DFT results

Experimentally, TiIr (P4/mmm) has a volume of 15.21 Å³/atom (diffraction).
Task: estimate the r2SCAN result for tetragonal TiIr (space group P4/mmm, No. 123).
Answer: average volume per atom 15 Å3/atom

Q: What does rev-vdW-DF2 give for tetragonal NbRhAl2 (space group P4/mmm, No. 123)?
A: The DOS within ~0.2 eV of E_F is 0.385 states/eV per atom.

Q: What does RS-DDH give for RbFeF6 (space group R-3m)?
A: The largest atomic spin magnetic moment is 2.795 μB.

Q: What does r2SCAN+SOC give for hexagonal ZrMoC2 (space group P63/mmc, No. 194)?
A: The formation enthalpy is -0.6 eV/atom.